WPtSe4 (P3m1, no. 156)
functional: hybrid DFT (HSE06)
calculated electronic band gap: 0.0 eV

Sn3GeSi2N8 (Pm, no. 6), -3.6% biaxial strain in the (001) plane, other dimensions held
functional: DFT (PBEsol)
remark: doubtful
direction-averaged hole mass m_h (harmonic mean): 1.660 m_0
total energy per atom referenced to zero strain: 31.36 meV/atom

InTe (R3m), +1.2% biaxial strain in the (0001) plane
functional: PBEsol+D3(BJ)
remark: doubtful: the gap is so narrow that the bands may be crossed or inverted
calculated direct band gap: 0.116 eV
lab value: unstrained InTe (tetragonal TlSe-type, I4/mcm): band gap = 0.4 eV (77 K, scanning tunnelling spectroscopy)

Re2S3Te (P3m1, no. 156)
functional: PBE+D3(BJ)
near-Fermi-level density of states (DOS, window half-width ≈ 0.2 eV): 0.716 states/eV per atom
DOS spin polarization near E_F: 16.32 %
highest spin moment of any atom: 0.401 μB

W2PtNi (Pmmm, no. 47), +1.5% biaxial strain in the (001) plane
functional: DFT (PBEsol)
mean atomic volume: 14 Å3/atom

Zr3VS8, ultrathin sheet
functional: DFT (PBEsol)
average nearest-neighbour interatomic distance: 2.452 angstrom
thickness excluding van der Waals radii: 2.999 angstrom
lattice parameter a: 7.060 angstrom
mean distance between the zirconium site and the 6 closest atoms: 2.537 angstrom

GaP (R-3m, no. 166)
functional: CHGNet 0.3.0 (machine-learned potential)
arithmetic mean of the Voigt and Reuss shear moduli: 16.49 GPa
VRH Young's modulus: 45.25 GPa
elastic stiffness c11: 87.34 GPa
elastic stiffness c12: 48.98 GPa
elastic stiffness c13: 42.80 GPa
elastic stiffness c33: 85.69 GPa
lab value: GaP (F-43m): Young's modulus = 142 GPa; GaP (zincblende, F-43m): shear modulus = 58 GPa (isotropic polycrystal average)

Bi3SbTe6 (R3m, no. 160)
functional: r²SCAN+D3(BJ)
mean atomic volume: 34 Å3/atom

SnSSe (R3m, no. 160), on the lattice of WSSe
functional: DFT (r2SCAN)
calculated electronic band gap: 0.0 eV
lab value: SnSSe (alloy, P-3m1): band gap = 1.59 eV (nanostructure, diffuse reflectance)

Na3VS2O9 (P21/m)
functional: PBE+U
net magnetic moment μ: 0.1 μB/atom

TaNbC2 (P-6m2, no. 187)
functional: DFT (PBE)
near-Fermi-level density of states (DOS, window half-width ≈ 0.2 eV): 0.461 states/eV per atom

BaCaTi2O6 (P4mm, no. 99), +3% biaxial strain in the (001) plane, other dimensions held
functional: MACE-MPA-0 (machine-learned potential)
total energy per atom referenced to zero strain: 25.13 meV/atom
mean in-plane stress (negative in compression): 9.674 GPa

antiferrodistortive SrTiO3, -1% biaxial strain in the (001) plane
functional: rigid-ion Morse (force field)
remark: doubtful
total energy per atom referenced to zero strain: 1.995 meV/atom
mean in-plane stress (negative in compression): -2.694 GPa

Mn3Pd (Pm-3m, no. 221)
functional: DFT (PBEsol)
remark: not the ground state
mean atomic volume: 11 Å3/atom

CrGa4 (C2/m, no. 12), +2% biaxial strain in the (001) plane
functional: DFT (LDA)
net magnetic moment μ: 0.0 μB/atom

SnSi3 (R3m, no. 160), +0.5% uniaxial strain along [11-20]
functional: GFN1-xTB (tight binding)
mean atomic volume: 24 Å3/atom

TbYAl4 (P6/mmm, no. 191)
functional: DFT (PBE)
near-Fermi-level density of states (DOS, window half-width ≈ 0.2 eV): 1.760 states/eV per atom
DOS spin polarization near E_F: -75.88 %
highest spin moment of any atom: 5.966 μB

LaIrSi3 (I4mm, no. 107), -2.25% biaxial strain in the (110) plane
functional: DFT (r2SCAN)
calculated electronic band gap: 0.0 eV
lab value: unstrained LaIrSi3 (I4mm): band gap = 0 eV (a metal, no gap)

PdCdSi (Fmmm, no. 69)
functional: DFT (PBEsol)
near-Fermi-level density of states (DOS, window half-width ≈ 0.2 eV): 0.336 states/eV per atom

Sc2TaVO8 (I-4), +3% biaxial strain in the (001) plane, other dimensions held
functional: r²SCAN+rVV10
calculated electronic band gap: 2.8 eV

La2O3 (P6/mmm, no. 191), started as P-62m
functional: PBE+D3(BJ)
relative total energy (P-3m1 phase taken as zero): 286.6 meV/atom

Cu2MnGaSe4 (I-4, no. 82), -0.8% biaxial strain in the (001) plane
functional: PET-OMat-S (machine-learned potential)
mean atomic volume: 22 Å3/atom

InBAsSb (R3m, no. 160)
functional: DFT (r2SCAN)
ΔH_f: 0.1 eV atom⁻¹

Na5InS4 (P21/m), +1.5% biaxial strain in the (010) plane, other dimensions held
functional: DFT (PBEsol)
direction-averaged hole mass m_h (harmonic mean): 0.656 m_0
total energy per atom referenced to zero strain: 1.169 meV/atom
mean in-plane stress (negative in compression): 0.769 GPa